- rhombohedral tribarium tungstate in R-3, (0001)-plane biaxial strain: +0.8%: PBE0@PBE calculated smallest direct gap 5.420 eV
- rock-salt NaCl in Fm-3m, at 2 GPa: PBE calculated smallest direct gap 5.316 eV; vs expt.: NaCl (NaCl structure, Fm-3m) at ambient pressure: band gap 8.5 eV (approximate value)
- trigonal LaScF6 in P-3m1: SevenNet-l3i5+D3(BJ) (machine-learned potential) lowest optical phonon at the zone centre (negative if imaginary) -136.4 cm⁻¹
- PtSn4-type IrSn4: PBEsol density 9.739 g/cm³, mean distance to the nearest neighbour 2.743 Å, lattice constant a 6.326 Å, lattice constant b 11.48 Å, lattice constant c 6.266 Å, mean distance from the Ir site to its 8 nearest neighbours 2.748 Å
- vanadium(IV) sulfide, two-dimensional structure: PBE (remark: doubtful: so small a gap may close between the k-points) calculated band gap 0.05 eV
- CuPt-ordered GaP0.5As0.5 in R3m: MS2 volume 21.2 Å³/atom
- HfWO5 in I4mm: PBEsol volume 19.2 Å³/atom
- NbPtNi2Si4 in Pm: PBEsol density 7.700 g/cm³, mean distance to the nearest neighbour 2.329 Å, lattice constant a 5.100 Å, lattice constant b 3.491 Å, lattice constant c 6.454 Å, β of the conventional cell 103.7 °
- orthorhombic ordered PbZr0.5Ti0.5O3 in Pmm2: PBE volume 14.3 Å³/atom
- β-indium(II) selenide in P6_3/mmc: LDA (remark: doubtful: the gap is so narrow that the bands may be inverted) hole mass (harmonic mean over directions) 0.086 m_e; vs expt.: InSe (3-layer polytype, R3m): hole mass 0.73 m_e (in the basal plane, photoluminescence of acceptor levels)
- tetragonal thulium orthovanadate in I4_1/amd, -2% axial strain in the [110] direction: PBE (remark: doubtful: the gap is so narrow that the bands may be inverted) mean electron mass 6.81 m_e
- cubic ordered Hf0.5Zr0.5W2 in F-43m: r²SCAN density of states within about 0.2 eV of the Fermi level 0.381 states/eV per atom
- monoclinic ordered Si0.5Ge0.5 in P2_1/m, (001)-plane biaxial strain: +2.4%: CHGNet 0.3.0 (machine-learned potential) volume 22.4 Å³/atom
- rhombohedral YIn2AlO6 in R3: SevenNet-l3i5 (machine-learned potential) volume 12.2 Å³/atom
- orthorhombic TaMo3C4 in Cmmm: PET-OMAD-S (machine-learned potential) volume 10.4 Å³/atom
- trigonal ordered SnS0.5Se1.5 in P3m1: LDA volume 23.8 Å³/atom
- cubic barium yttrium niobate in Fm-3m: r²SCAN calculated smallest direct gap 3.534 eV; vs expt.: band gap 3.8 eV (powder, diffuse reflectance)
- tetragonal Sr2PbTi3O9 in P4/mmm, (001)-plane biaxial strain: +1%: mBJ calculated band gap 2.79 eV
- rhombohedral Au4SnSb in R3, at 2 gigapascals: PET-MAD-S 1.6 (machine-learned potential) volume 20.2 Å³/atom
- GaAlBP3 in C2221, +3% shear strain between [010] and [001]: PBEsol calculated smallest direct gap 1.266 eV
- tetragonal YIn2AlN4 in I4/mmm, at 4 gigapascals: PBE lowest optical phonon at the zone centre (negative if imaginary) -288.5 cm⁻¹
- cubic AgAl3 in Pm-3m: WC calculated band gap 0.00 eV
- Li3Bi in P63/mmc, -2.4% uniaxial strain along [0001]: PBE lattice constant a 4.791 Å, lattice constant c 8.306 Å, density 4.622 g/cm³, mean distance to the nearest neighbour 2.730 Å, shortest distance from Li to its first shell of neighbours 2.694 Å, longest distance from Li to its first shell of neighbours 3.127 Å; vs expt.: unstrained Li3Bi (Fm-3m): density 5.03 g/cm³ (X-ray density)
- rhombohedral Y3GaN4 in R-3m: PBEsol (remark: doubtful: it includes the strain energy of another functional's geometry) energy of formation -1.38 eV/atom